Crystal  Symmetry  System  Functional  Remark  Result  experimental value
Ti2NiAg  P4/mmm, No. 123  at the lattice parameters of Sc2NiAg  HSE12s  -  calculated band gap 0.00 eV  -
Cs2Na2SeTe  P4mm, No. 99  -  PBEsol+SOC  -  E_f -1.05 eV per atom  -
MgTaZn  P4/nmm, No. 129  -  HSE06  -  N(E) within ~0.2 eV of EF 0.389 states/eV per atom  -
TlInS2-II  R-3m, No. 166  -  vdW-DF2  -  E_f -0.72 eV per atom  -
Zr2SSeTe2  Imm2, No. 44  -  PBEsol  -  Voigt–Reuss–Hill shear modulus 15.55 GPa; aggregate Young's modulus Y (VRH) 40.60 GPa; Poisson's ratio (Voigt–Reuss–Hill average) 0.305; longitudinal wave speed cL in a polycrystal 3.196 km/s; aggregate shear-wave velocity VS 1.692 km/s; Debye temperature from elastic constants 185.5 K  -
SrSnSO6  P312, No. 149  -  PBEsol  -  calculated band gap 2.89 eV  -
ordered Al0.5In0.5O  I4mm, No. 107  ε_[110] = +2%, uniaxial  MACE-MPA-0 (machine-learned potential)  -  total energy per atom referenced to zero strain 4.161 meV per atom; σ (uniaxial, tension positive) 4.213 GPa  -
Ni2SnPbO6  R3  -  MACE-MPA-0 (machine-learned potential)  -  Voigt–Reuss–Hill shear modulus 74.19 GPa; aggregate Young's modulus Y (VRH) 193.6 GPa; frequency of the highest optical mode at Γ in the computed cell 591.7 cm⁻¹; Poisson's ratio (Voigt–Reuss–Hill average) 0.305; longitudinal wave speed cL in a polycrystal 5.928 km/s; aggregate shear-wave velocity VS 3.142 km/s  -
In4Se3S  R3m  +2% biaxial strain in the (0001) plane  rVV10  -  volume per atom 30.4 Å³/atom  -
ScY3Ag2  P4/mmm  -  r2SCAN  -  phonon-limited in-plane resistivity ρab at 300 K 41.47 micro-ohm cm; c-axis resistivity due to electron-phonon scattering at 300 K 154.6 micro-ohm cm; dimensionless electron–phonon coupling λel-ph 0.449; electronic mean free path ℓ at 300 K 3.357 nm  -
ordered Cd0.75Zn0.25Se  Cm, No. 8  -  PBEsol  -  electron band mass 0.06 m0  -
InMoO4F  C2/m, No. 12  ε_[001] = -1.5%, uniaxial  PBEsol  without LO-TO splitting  highest phonon wavenumber at q = 0 (without LO–TO splitting) 977 cm⁻¹  -
Ca2Zn2SiGe  C2/m, No. 12  -  HSEsol  -  N(E) within ~0.4 eV of EF 0.176 states/eV per atom; ΔE_mix vs. P63/mmc CaZnSi and P63/mmc CaZnGe 0.069 meV per atom  -
CuPSe  Pmn21, No. 31  -  r2SCAN  without LO-TO splitting  highest phonon wavenumber at q = 0 (without LO–TO splitting) 394 cm⁻¹  -
BaTi2As2O  P4/mmm, No. 123  -  HISS  -  volume per atom 19.7 Å³/atom  -
TiN  -  -  PBEsol  -  dimensionless electron–phonon coupling λel-ph 0.672; electronic mean free path ℓ at 300 K 4.350 nm  -
TlBiS2  R-3m, No. 166  -  HSE06  -  E_f -0.42 eV per atom  -
TiP-type HfP  -  -  SCAN  -  volume per atom 17.7 Å³/atom  -
Sc2Au2CuZnAl2  P-4m2, No. 115  -  PBEsol  -  lowest q = 0 optical phonon frequency ν_opt (minus sign if imaginary) 33.61 cm⁻¹; phonon-limited in-plane resistivity ρab at 300 K 20.08 micro-ohm cm; c-axis resistivity due to electron-phonon scattering at 300 K 21.42 micro-ohm cm; dimensionless electron–phonon coupling λel-ph 0.332; electronic mean free path ℓ at 300 K 9.249 nm  -
SrAu2Zn2  Fmmm, No. 69  -  r2SCAN+rVV10  -  volume per atom 20.9 Å³/atom  -
TaIr4Al5  P4/mmm, No. 123  -  optB88-vdW  -  calculated band gap 0.00 eV  -
ordered Sn0.5Ge0.5Te  Pm, No. 6  -  r2SCAN+rVV10  -  volume per atom 33.3 Å³/atom  -
Hf3InB  Pm-3m, No. 221  -  r2SCAN  -  N(E) within ~0.2 eV of EF 0.451 states/eV per atom; Drude plasma energy ħω_p averaged over directions 3.675 eV; direction-averaged ρλ 17.13 10⁻¹⁶ Ω m²  -
MgCdSSe  R3m, No. 160  under biaxial strain of -2.25% in the (0001) plane  PBEsol  without LO-TO splitting  highest phonon wavenumber at q = 0 (without LO–TO splitting) 328 cm⁻¹  -
RbAlBr6  P1, No. 1  -  MACE-MPA-0 (machine-learned potential)  -  E_f -1.25 eV per atom  -
ordered Ga0.125Al0.875N  Cmmm, No. 65  under biaxial strain of -1% in the (001) plane  PET-OMat-S (machine-learned potential)  -  total energy per atom referenced to zero strain 3.313 meV per atom; average in-plane stress (σxx + σyy)/2 (tensile > 0) -6.222 GPa  -
CuSiAsSe  R3m, No. 160  -  PBEsol  -  volume per atom 20.4 Å³/atom  -
Ca3MgSe4  Imm2, No. 44  -  PBEsol  -  aggregate shear-wave velocity VS 1.881 km/s; Debye temperature from elastic constants 204.8 K  -
Sr2AsBr  R-3m, No. 166  under biaxial strain of +2.4% in the (0001) plane  r2SCAN  -  volume per atom 34.1 Å³/atom  -
NbS  P-6m2, No. 187  -  r2SCAN  -  volume per atom 15.6 Å³/atom  volume = 15.55 Å³/atom (diffraction)
Hf3N4  C2/m, No. 12  -  PET-OMat-S (machine-learned potential)  -  volume per atom 13.2 Å³/atom  Hf3N4 (I-43d): volume = 10.75 Å³/atom (diffraction)
ZnRhIn2  P4/mmm, No. 123  -  PBEsol  -  ρ0λ along c 16.38 10⁻¹⁶ Ω m²  -